Calculated properties

## MnCo₂ [P3̄m1], under uniaxial strain of -1% in the [11̄00] direction
PET-OMat-S (machine-learned potential) results
volume: 10.2 Å³/atom

## KCr₃O₈ [C2/m], under uniaxial strain of -2% in the [001] direction
DFT-PBEsol results
volume: 14.6 Å³/atom
observed: unstrained KCr3O8 (C2/m): volume = 14.85 Å³/atom (diffraction)

## In₂Al₄N₃As₃ [Cm]
DFT (r2SCAN) results
density of states N(E) averaged over approximately E_F ± 0.4 eV: 0.032 states/eV per atom

## Mg₂ZnO₃ [P3̄m1], +2.4% (0001) biaxial strain
DFT (r2SCAN) results
strain energy per atom: 12.23 meV/atom
average in-plane stress (tensile positive): 8.712 GPa

## AlTaO₄ [Pc]
DFT-PBEsol results
relative total energy (P2/c phase taken as zero): 20.89 meV/atom

## β-Ga2O3 [C2/m]
PBE+D4 results
calculated min. direct gap: 2.260 eV
observed: smallest direct gap = 4.9 eV (β, ARPES)

## Sc₄InN₅ [C2/m]
mBJ results
harmonic mean of the directional hole effective masses: 0.672 m₀

## Ta₃MoTe₈ [P6̄m2]
DFT (LDA) results
remark: doubtful: it includes the strain energy of another functional's geometry
formation energy from the elements: -0.31 eV per atom

## SnSSe, ultrathin sheet, under an in-plane biaxial strain of +1.2%
DFT (r2SCAN) results
remark: doubtful
electron affinity (EA): 5.13 eV

## Cs₂Na₂PBr [P4mm]
HSE06@PBE results
calculated E_gap: 1.04 eV

## Ca₂TiReO₆ [Fm3̄m]
DFT-PBEsol results
density: 5.907 g/cm^3
average nearest-neighbor distance: 2.091 Å
unit-cell parameter a: 7.727 Å
mean distance between the calcium site and the 12 closest atoms: 2.732 Å

## cubic ZrN
DFT-PBE results
density of states N(E) averaged over approximately E_F ± 0.2 eV: 0.339 states/eV per atom

## LiPd [P-6m2], +3% biaxial strain in the (10-10) plane
DFT (r2SCAN) results
density of states N(E) averaged over approximately E_F ± 0.2 eV: 0.306 states/eV per atom
average band velocity magnitude at E_F: 7.794 10⁵ m/s
strain energy per atom: 9.392 meV/atom
average in-plane stress (tensile positive): 3.653 GPa

## CdZnSnO4 [Imma], +0.8% biaxial strain in the (010) plane
PET-MAD-S 1.6 (machine-learned potential) results
strain energy per atom: 1.157 meV/atom
average in-plane stress (tensile positive): 1.800 GPa

## Ga₂AlN₃ [P3m1], under uniaxial strain of +2.4% in the [0001] direction
SevenNet-0 (machine-learned potential) results
volume: 11.5 Å³/atom

## HfCu [Pm3̄m]
AM05 results
formation energy from the elements: -0.08 eV per atom

## Li₅TaO₅ [C2/m], under uniaxial strain of +1.6% in the [100] direction
DFT-PBEsol results
remark: doubtful
harmonic mean of the directional hole effective masses: 1.842 m₀

## CdS [P63mc]
HSE06@PBE results
calculated min. direct gap: 2.051 eV
observed: CdS (F-43m): band gap = 2.5 eV

## Ti₆CN₅ [C2/m]
DFT-PBE results
density of states N(E) averaged over approximately E_F ± 0.4 eV: 0.360 states/eV per atom

## Hg2SeTe [P-4m2], on the lattice of Cd2SeTe
MACE-MPA-0 (machine-learned potential) results
lowest zone-center optical phonon frequency (negative if imaginary): 19.20 cm^-1

## ilmenite NaSbO₃, -0.5% (0001) biaxial strain
DFT-PBEsol results
remark: doubtful
harmonic mean of the directional hole effective masses: 4.311 m₀

## Sc3Co13B2 [P6/mmm]
DFT-PBE results
formation energy from the elements: -0.24 eV per atom

## Cu₂STe [P3m1]
PET-OMAD-S (machine-learned potential) results
volume: 20.2 Å³/atom

## CaLa₂Se₄ [I4̄2d], lattice fixed to that of CaLa₂S₄
DFT (r2SCAN) results
average electron effective mass: 0.45 m₀